Formula  Space group  Case  Method  Result  experimental value
gamma′-Ni3Al  Pm-3m  -0.8% uniaxial strain along [111]  vdW-DF2  DOS within ~0.2 eV of E$_{F}$ 0.956 states/eV per atom; average Fermi velocity 2.321 10⁵ m/s; spin polarisation of the electronic states near the Fermi level -43.96 %; highest spin magnetic moment among all atomic sites 0.243 μB; E$_{strained}$ − E$_{unstrained}$ 0.591 meV per atom; stress along the uniaxial loading direction (positive for tension) -1.958 GPa  unstrained Ni3Al (cubic Cu3Au type (L1_2), Pm-3m): ordered moment 0.075 μB (for Ni, magnetisation)
PdAgBr6  C2/m  +0.5% biaxial strain in the (001) plane  TASK  DOS within ~0.2 eV of E$_{F}$ 0.348 states/eV per atom  -
Ni1 Pd4 Ru4  I4/mmm  +3% uniaxial strain along [001]  TASK  DOS within ~0.2 eV of E$_{F}$ 1.415 states/eV per atom  -
Nb2WMo  Fm-3m  -  HSE06  DOS within ~0.2 eV of E$_{F}$ 0.522 states/eV per atom; average Fermi velocity 8.967 10⁵ m/s  -